DFT results

## orthorhombic SiP
vdW-DF-cx results
volume: 20.1 Å³/atom
observed: volume 20.64 Å³/atom (293 K, diffraction)